With r²SCAN, we obtain for Pd substituting for vanadium in Cu3Au-type VIr₃ (1 in every 8 substituted) a density of states within about 0.4 eV of the Fermi energy of 0.682 states/eV per atom.
Calculations on ScIrGa₂ (space group Cmcm) with PET-MAD-S 1.6 (machine-learned potential) yield a Voigt–Reuss–Hill shear modulus of 43.16 GPa, a Young's modulus E in the Hill approximation of 115.6 GPa, a ν (Hill average) of 0.339, a longitudinal wave speed cL in a polycrystal of 4.354 km s⁻¹, a polycrystalline shear wave velocity of 2.147 km s⁻¹ and a θD from the mean sound velocity of 280.8 K.
Calculations on SrNi₂Si₂ (space group I4/mmm) with r²SCAN yield a volume per atom of 16.7 Å3/atom.
With GGA-PBEsol, we obtain for Li₈Pb₃ (space group C2/m) a volume per atom of 18.5 Å3/atom. In experiments on Li8Pb3 (R-3m), the volume is 19.03 Å³/atom (diffraction).